DFT results

Compound  Space group  Functional  Remark  Result  experimental value
Li2SrSiTe4  I-42m  hybrid DFT (HSE06)  -  calculated min. direct gap 1.26 eV  -
CaAl2Si2-type Mg$_{2}$BaAs$_{2}$  -  hybrid DFT (HSE06)  -  calculated min. direct gap 2.22 eV; calculated energy gap including spin-orbit interaction 1.56 eV  -
Ba$_{3}$BO$_{3}$As  #194  hybrid DFT (HSE06)  -  calculated min. direct gap 2.46 eV  -
Bi$_{2}$SeS$_{2}$  #166  hybrid DFT (HSE06)  -  calculated min. direct gap 1.35 eV  -
As$_{2}$TeSe$_{2}$  #12  hybrid DFT (HSE06)  -  calculated min. direct gap 0.97 eV  -
defect chalcopyrite ZnGa2S4  I-4  hybrid DFT (HSE06)  -  calculated min. direct gap 3.49 eV; mass density 3.71 g/cm^3; decomposition energy (negative if stable) -29 meV/atom  density = 3.8 g/cm³ (defect chalcopyrite, structure assignment uncertain)
SiO$_{2}$  #19  hybrid DFT (HSE06)  -  calculated min. direct gap 7.50 eV  SiO2 (P42/mnm): optical gap = 8.75 eV (single crystal, 290 K, optical absorption threshold)
GePN$_{3}$  #9  hybrid DFT (HSE06)  -  calculated min. direct gap 5.30 eV; calculated energy gap including spin-orbit interaction 5.30 eV; mass density 4.03 g/cm^3; decomposition energy (negative if stable) 34 meV/atom  -
Nb$_{2}$MgO$_{6}$  #62  hybrid DFT (HSE06)  -  calculated min. direct gap 4.62 eV; mass density 4.92 g/cm^3; decomposition energy (negative if stable) 87 meV/atom  Nb2MgO6 (Pbcn): optical gap = 4.2 eV (single crystal, 15 K, optical absorption edge); Nb2MgO6 (columbite, Pbcn): density = 5.04 g/cm³
Ga$_{2}$BaGe$_{2}$O$_{8}$  #14  hybrid DFT (HSE06)  -  calculated min. direct gap 5.33 eV; mass density 4.42 g/cm^3; decomposition energy (negative if stable) -38 meV/atom  -
InSe  I4/mmm  hybrid DFT (HSE06)  -  calculated min. direct gap 1.38 eV  InSe (rhombohedral, R3m): smallest direct gap = 1.35 eV
Cu$_{3}$NdS$_{3}$  #162  hybrid DFT (HSE06)  4f levels left out  calculated min. direct gap 2.37 eV; calculated energy gap including spin-orbit interaction 2.04 eV  -